Calculated properties

[MACE-MPA-0 (machine-learned potential)] SnPbGe2Si16 (space group Pm): formation energy = 0.10 eV per atom
[LDA] 3R-GaSe: volume = 23.7 Å³ per atom; vs observed: GaSe (P63/mmc): volume 24.24 Å³/atom (diffraction)
[PBE] monoclinic Nb6C5, (110) facet, 13.5 Å thin film: density of states within about 0.2 eV of the Fermi level = 0.423 states/eV per atom
[PBEsol] Mg3SeO6 (space group R-3): bulk modulus = 139 GPa
[PBEsol] HfSnO4 (space group P-4m2): mean electronic relative permittivity = 5.256, long-wavelength refractive index (mean over directions) = 2.293
[PBE] PdAu (space group P4/nmm), (110) facet, 4.0 Å thin film: mean distance to the nearest neighbour = 2.781 Å, distance between the film's outermost nuclei = 2.087 Å, shortest distance between two atoms = 2.731 Å
[WC] KHg2, (110) surface slab, ~9 Å thick, outermost Hg replaced by Zn (remark: doubtful): work function = 2.84 eV
[PBEsol] zircon-type ScAsO4 (space group I41/amd): mean electronic relative permittivity = 4.241, long-wavelength refractive index (mean over directions) = 2.059, birefringence (extraordinary less ordinary index) = 0.179
[PBEsol] ordered Ga0.5Al0.5N (space group P3m1), V_Al^{×} defect, 36-atom host supercell: mean outward shift of the defect site's first shell of neighbours = 0.227 Å, largest shift of a host atom = 0.233 Å
[LDA] As2Se3 (space group C2/m), sheet, 2 layers: cleavage energy = 0.36 J/m²
[r2SCAN] Na2CoSnO4 (space group C2/m), (010) facet, 4.7 Å thin film: work function = 4.34 eV
[r2SCAN] CoNiGeSi (space group P21/m), (001) surface, 17.5 Å film: density of states within about 0.2 eV of the Fermi level = 0.400 states/eV per atom
[PBE] NaMo3S3 (space group P63/m): lowest optical phonon at the zone centre (negative if imaginary) = -552.3 cm⁻¹
[TPSS] ZrWS2 (space group Pmm2), Se substituting for S (next to 4 W and 2 Zr), 25% Se: density of states within about 0.4 eV of the Fermi level = 0.629 states/eV per atom
[MACE-MPA-0 (machine-learned potential)] BaSrZrTiO6 (space group I-4), (100) facet, 11.4 Å thin film: surface energy = 0.90 J/m²
[rev-vdW-DF2] WS2 (space group P63/mmc), sheet, 2 layers: ionization energy = 5.49 eV; vs observed: WS2 (R3m): ionisation energy 5.74 eV (film, 1 layer)
[LDA] GaAl3N4 (space group P-43m), C substituting for N, 1 in 16: net spin moment of the cell = 1 μB, largest spin moment on one atom = 0.161 μB
[PET-OMAD-S (machine-learned potential)] BaAg2SnSe4 (space group I222), (010) surface, 7.4 Å film: surface energy = 0.23 J/m²
[PET-OMat-S (machine-learned potential)] HfTi3C2N2 (space group Pm), V substituting for Ti (site 3 of 3), 1 in 12: substitution energy = 1.25 eV
[PBE+D3] ordered AlSe0.5S0.5 (space group P-6m2), V_Al^{×} defect (next to 1 Al and 3 S), +1.5% biaxial strain in the (0001) plane of the ordered structure, 32-atom supercell: largest spin moment on one atom = 0.068 μB
[r2SCAN] Ru11Rh (space group Amm2), V_Ru^{×} defect (site 8 of 8), 36-atom host supercell: density of states within about 0.4 eV of the Fermi level = 0.867 states/eV per atom
[r2SCAN] MnFePdSi (space group F-43m), (110) facet, 8.2 Å thin film: density of states within about 0.2 eV of the Fermi level = 0.556 states/eV per atom, spin polarisation near the Fermi level = -0.31 %, largest spin moment on one atom = 3.866 μB
[PBEsol] Ni, (001) surface slab, ~9 Å thick, outermost Ni replaced by Ru: magnetic moment = 0.19 μB per atom
[PBEsol] ordered Sc0.5Al0.5N (space group Pmmn): calculated band gap = 0.75 eV